crystal & symmetry & functional & lowest cell-doubling phonon frequency (r2SCAN, negative if imaginary) [1/cm] & largest vibrational wavenumber at the Brillouin-zone centre (r2SCAN, LO shift omitted) [1/cm] & r2SCAN frequency of the lowest optical mode at Γ (negative values denote imaginary frequencies) [1/cm] & r2SCAN phonon frequency averaged over all modes [1/cm] & phonon zero-point energy computed with the r2SCAN functional [meV atom⁻¹] & band-edge frequency ratio f$_{upper}$/f$_{lower}$ of the first phononic bandgap calculated with r2SCAN (1 if no gap exists) & measured \\
\hline
monazite-type CaSO4 & P21/c & r2SCAN+rVV10, harmonic & 63 & 1185 & 86 & 493 & 91.6 & 1.22 & CaSO4 (Cmcm): highest zone-centre phonon 1160 cm⁻¹ (Raman) \\
ScHf$_3$Zr$_2$CuTe$_2$ & P3$_1$21 & r2SCAN+rVV10, harmonic & 40 & 249 & 67 & 147 & 27.3 & 1 & - \\
Ag3AsSe4 & Pmn21 & r2SCAN+rVV10, harmonic & 13 & 279 & 7 & 121 & 22.6 & 1.28 & - \\